Calculated properties

At the hybrid DFT (HSE06) level, Dy3GaO6 in Cmc2_1, No. 36 shows an ε_s of 14.

At the r2SCANh level, ZnAlAsS in Pmn21 shows an ε_s of 9.

At the r2SCAN+D4 level, BiCdO2Cl in P2_1/m, No. 11 shows an ε_s of 15.

According to r2SCAN+rVV10, BaGa2SiS6 in P1, No. 1 has an ε_s of 12.

At the DFT (r2SCAN) level, MgSe2O5 in Pbcn, No. 60 shows an ε_s of 9.

According to r2SCANh, AgCdAlTe3 in Cc, No. 9 has an ε_s of 10.

According to DFT (r2SCAN), BaZn2O3 in Pna21 has an ε_s of 14.

At the r2SCAN, with HSE06's ε∞ level, FeVSbO6 in P4_2nm, No. 102 shows an ε_s of 48.

According to r2SCANh, Ba4Ti11O26 in P1, No. 1 has an ε_s of 38.

At the r2SCANh level, Mg14CdZnO16 in P4/mmm shows an ε_s of 11.

As measured, CuAlO2 (R-3m) has a static permittivity of 5.5 (single crystal, along c, polarized infrared reflectance). According to r2SCAN0, 2H-CuAlO2 has an ε_s of 8.

According to DFT (r2SCAN), Mg2GeO4 in Pnma, No. 62 has an ε_s of 8.

At the r2SCANh level, Sr6CdHf(BO3)6 in R-3, No. 148 shows an ε_s of 12.

At the r2SCANh level, Be3N2 in P6_3/mmc, No. 194 shows an ε_s of 18.

At the r2SCANh level, BaGa2O3S in Imm2, No. 44 shows an ε_s of 12.

According to r2SCAN0, FeSi-type RuSi in P2_13, No. 198 has an ε_s of 31.